[MACE-MPA-0 (machine-learned potential)] orthorhombic FeCo2Ni4Cu (Pmm2): lowest optical phonon frequency at Γ (imaginary shown as negative) = 142.0 cm^-1
[r2SCAN meta-GGA] Ga2TeSe, 2D sheet, +4.5% uniaxial strain along a shortest lattice vector (remark: doubtful): electron affinity χ = 4.33 eV
[RPBE] rhombohedral Na2ClI (R-3m): calculated E_g = 3.33 eV
[r2SCAN+SOC] rhombohedral In2Ga2PAs3 (R3m) (remark: doubtful: it includes the strain energy of another functional's geometry): ΔH_f = -0.40 eV atom⁻¹
[GGA-PBEsol] TaNbO5 (Pmm2), +2.4% shear strain between [100] and [010]: calculated minimum vertical band gap = 2.588 eV
[GGA-PBE] orthorhombic Ga3Al3NP5 (Pmm2), on the lattice of Ga3Al3NAs5: calculated minimum vertical band gap = 0.910 eV
[GGA-PBEsol] K2PdF6 (Fm-3m) (remark: without LO-TO splitting): highest optical phonon frequency at Γ = 600 cm^-1
[EAM (force field)] FePdNi2 (Pmm2), +2.25% shear strain between [010] and [100]: ΔE vs. the undeformed cell = 1.630 meV/atom, shear stress τ = 1.899 GPa
[SCAN] rhombohedral Ga5Al2PAs6 (R3m): m_e* = 0.07 m_e
[GGA-PBEsol] orthorhombic Ti4VCN4 (Immm), -1.5% biaxial strain in the (001) plane: average DOS within approximately ±0.2 eV of the Fermi level = 0.424 states/eV per atom, ΔE vs. the undeformed cell = 8.696 meV/atom, half-trace of the in-plane stress tensor (compression negative) = -10.13 GPa
[GGA-PBE] CrB-type HfAl (Cmcm), at 10 GPa: average DOS within approximately ±0.2 eV of the Fermi level = 0.528 states/eV per atom, average v_F = 4.984 10⁵ m/s
[GGA-PBE] cubic BaSrHf2O6 (Fm-3m): mean atomic volume = 14.6 A^3/atom
[PBE+D3(BJ)] trigonal Ga5Al3Te8 (P3m1): orientationally averaged effective hole mass (harmonic average) = 0.216 m_e
[MACE-MPA-0 (machine-learned potential)] tetragonal Pb2RuTaO6 (P4/mmm): B_0 = 168 GPa
[PBE0+D4+SOC] trigonal Se (elemental selenium) (P3_121): calculated minimum vertical band gap = 1.484 eV; vs experimental value: smallest direct gap = 1.95 eV (at an unstated temperature)
[rev-vdW-DF2] hexagonal AlB3N4 (P-6m2), at 4 GPa: calculated minimum vertical band gap = 1.992 eV